First-principles data

Compound  Space group  Functional  Volume [Å³ per atom]  experiment
beta′-AgZn  Pm-3m  LDA  14.6  volume 15.72 Å³/atom (diffraction)